DFT results

At the r2SCAN level, wurtzite SeZn shows a density ρ of 5.269 g/cm³, a mean distance to the closest neighbouring atom of 2.453 angstrom, a length of lattice vector a of 3.999 angstrom, a lattice parameter c of 6.570 angstrom and an average Zn-site bond length (4 nearest neighbors) of 2.454 angstrom. Experiment gives it a density of 5.26 g/cm³ (wurtzite, 300 K) and a = 3.996 Å (wurtzite, 298 K). At the r2SCAN level, N3Nb2Ti in C2/m (Immm ordering) shows an average volume per atom of 10.3 Å3/atom. According to SevenNet-l3i5 (machine-learned potential), Al has an average volume per atom of 16.5 Å3/atom. When it is measured, the volume is 16.41 Å³/atom (diffraction). At the r2SCAN level, hexagonal B2Re shows a wavenumber of the lowest-lying optical phonon at the Brillouin zone centre (negative if imaginary) of 153.1 1/cm. At the PBEsol level, ordered AlAs0.5Sb0.5 in P-4m2 shows a density ρ of 4.000 g/cm³, a mean distance to the closest neighbouring atom of 2.535 angstrom, a length of lattice vector a of 4.190 angstrom, a lattice parameter c of 5.926 angstrom and an average Al-site bond length (4 nearest neighbors) of 2.568 angstrom. According to rev-vdW-DF2, C3GeSn4 in Amm2 (remark: without LO-TO splitting) has a maximum zone-center phonon frequency (no LO-TO splitting) of 524 1/cm. At the MACE-MPA-0 (machine-learned potential) level, CoMoRu2 in P-6m2 shows a compression modulus of 286 GPa. According to PBE, ordered Mg0.5Zn0.5O in Pmn21 (under biaxial strain of -0.8% in the (001) plane) has an average volume per atom of 12.2 Å3/atom.